Computed values

compound, space group, case, method, volume [Å^3/atom], expt.
Ca2VN3, C2/c, -, MACE-MPA-0 (machine-learned potential), 14.2, "volume = 14.09 Å³/atom (293 K, diffraction)"
TiNbAl2, Pmmm, -, GGA-PBEsol, 16.0, -
In5GaP6, P3m1, uniaxial strain ∥ [0001]: -0.75%, GFN1-xTB (tight binding), 25.7, -
Ga6PAs2Sb3, Pm, uniaxial strain ∥ [001]: -0.75%, GGA-PBE, 26.1, -
orthorhombic BaTiO3, -, +2.4% isotropic strain within the (001) plane, GGA-PBEsol, 13.3, unstrained BaTiO3 (Amm2): volume = 12.87 Å³/atom (diffraction)
δ-GaSe, -, +2.4% isotropic strain within the (0001) plane, PBE+D3(BJ), 25.3, unstrained GaSe (P63mc): volume = 24.41 Å³/atom (diffraction)
Li2TaNbO6, R3, +3.6% isotropic strain within the (0001) plane, PET-OMAD-S (machine-learned potential), 11.0, -
ZrSi4CGe4, R3m, -, GGA-PBE, 20.0, -
cadmium thiogallate (CdGa2S4), -, uniaxial strain ∥ [100]: +1.5%, GGA-PBEsol, 22.5, unstrained CdGa2S4 (I-4): volume = 22.37 Å³/atom (diffraction)
fluorite IrO2, Fm-3m, -, GGA-PBEsol, 9.8, IrO2 (P42/mnm): volume = 10.68 Å³/atom (diffraction)
Hf2SSeTe2, Cm, -3% isotropic strain within the (100) plane, PBE+D3(BJ), 25.0, -
NaPO3, R3m, -, optB88-vdW, 13.8, NaPO3 (P21/c): volume = 13.00 Å³/atom (diffraction)
Sn2S3Se, P3m1, -, MACE-MPA-0+D3(BJ) (machine-learned potential), 23.3, -
AlIn3Sb2As2, Pm, -, PET-OMAD-S (machine-learned potential), 29.9, -
alpha-quartz SiO2, P3_121, uniaxial strain ∥ [0001]: -1%, BKS (force field), 12.6, unstrained SiO2 (P3221): volume = 12.56 Å³/atom (diffraction)
WMoS3Te, Imm2, -0.75% biaxial strain in the (010) plane, MACE-MPA-0+D3(BJ) (machine-learned potential), 19.3, -
Ge2Si3, Cm, -, GFN1-xTB (tight binding), 22.9, -
Al3As2Sb, P3m1, -, GGA-PBEsol, 24.9, -
Cu4Br3Cl, Pm-3m, -, r2SCAN meta-GGA, 18.5, -
Eu2CrMnAs4, Imm2, -, PET-OMat-S (machine-learned potential), 20.6, -
HfW3Se8, P1, -, GGA-PBE, 20.5, -
PbSi5C3Ge3, P3m1, -, GGA-PBEsol, 16.9, -
Hg2STe, P3m1, -0.5% biaxial strain in the (0001) plane, Stillinger-Weber (force field), 28.9, -
2H-ScCuO2, -, under an applied pressure of 3 GPa, GGA-PBEsol, 12.3, "ScCuO2 (P63/mmc) at ambient pressure: volume = 12.78 Å³/atom (11 K, diffraction)"
Na2Zn2CSe, P4mm, uniaxial strain ∥ [110]: +1.5%, GGA-PBEsol, 17.6, -
Ga2Al3Sb5, I-4m2, -, GGA-PBE, 30.2, -
In5N2As3, C2, -, DFT-LDA, 21.8, -
SnGe2Se3, Cm, -, GGA-PBE, 25.4, -
CaF2-type NiSi2, -, uniaxial strain ∥ [001]: -3%, PET-OMAD-S (machine-learned potential), 13.0, unstrained NiSi2 (Fm-3m): volume = 13.17 Å³/atom (diffraction)
NaBiTiSnO6, R3, uniaxial strain ∥ [11-20]: -2%, PET-OMat-S (machine-learned potential), 12.6, -
WTiSi2, Pmm2, -, r2SCAN meta-GGA, 14.6, -
TiPt7Si8, Pm, -, MACE-MPA-0 (machine-learned potential), 15.2, -